Computed values

Pt5Te (space group C2/m, #12); r2SCAN; density of electronic states g(E) within roughly 0.4 eV on either side of the Fermi level: 0.822 states/eV per atom; modulus of rigidity (Hill average): 25.58 GPa; E_Hill: 73.81 GPa; frequency of the highest optical mode at Γ in the computed cell: 155.3 cm-1; Poisson's ratio (Voigt–Reuss–Hill average): 0.443; aggregate compressional wave velocity VP: 3.655 km/s
chalcopyrite zinc silicon arsenide (space group I-42d, #122); HSE06; calculated max. energy gap near EF: 1.781 eV; calculated occupied-unoccupied gap: 1.781 eV [expt.: band gap 1.7 eV]
Ta2BP (space group P63/mmc, #194), neutral Ta vacancy (V(Ta)), 32-atom cell; r2SCAN; density of electronic states g(E) within roughly 0.4 eV on either side of the Fermi level: 0.311 states/eV per atom
W2S3Se (space group P21/m, #11), two-dimensional (2D) nanosheet, 1 layer; r2SCAN+D3(BJ); E_form: -0.80 eV per atom
TiPd (space group P4/mmm, #123), (110)-oriented surface, 3.9 Å film; HSE06 (remark: doubtful: it includes the strain energy of another functional's geometry); surface formation energy: 1.89 J/m2
Ti3Rh4Au (space group R-3m), (10-10) surface, 3.8 Å film; HSE06; calculated energy band gap: 0.00 eV
LaPt4Zn2Al (space group R-3m, #166), neutral Pt vacancy (V(Pt)) (4-fold site), 32-atom cell; r2SCAN; average outward displacement of the defect's nearest neighbors: -0.096 Å; maximum host-atom displacement: 0.262 Å
TaCu2Al (space group P4mm, #99), (110)-oriented surface, 4.0 Å film; r2SCAN; work function Φ: 4.39 eV
La2NiAl4Ge2 (space group I4/mmm, #139); HSE06; density of electronic states g(E) within roughly 0.2 eV on either side of the Fermi level: 0.364 states/eV per atom
B2 nickel monoaluminide (space group Pm-3m, #221); r2SCAN; a: 2.864 Å [expt.: a = 2.88 Å (CsCl type, 298 K)]
Mg2Ga (space group R32, #155); HSEsol (remark: doubtful); density of electronic states g(E) within roughly 0.4 eV on either side of the Fermi level: 0.303 states/eV per atom
Cu2GaAlO4 (space group Pmma, #51), neutral Ga-on-Cu antisite (Ga(Cu)) (site 2 of 2), 32-atom cell; PBEsol+DMFT; maximum long-time d-shell magnetic moment in the paramagnetic phase: 0.000 μB; largest instantaneous d-shell moment m_inst: 0.340 μB
InNiSn (space group F-43m), neutral In-on-Ni antisite, 24-atom cell, from the pure elements; WC; defect formation enthalpy ΔHf: 1.59 eV
Mg6AgAl (space group I4/mmm, #139), (100)-oriented surface, 11.2 Å film; HSEsol (remark: doubtful: it includes the strain energy of another functional's geometry); surface formation energy: 0.83 J/m2
Cd2HgS2Te (space group I-4m2, #119), Au atom occupying a Cd lattice site (Au(Cd)), 1 in 10; PBE0; total magnetic moment per cell: 1 μB; largest on-site spin moment: 0.201 μB
BeCd4SSe4 (space group R3m, #160); HSE06; E_form: -0.73 eV per atom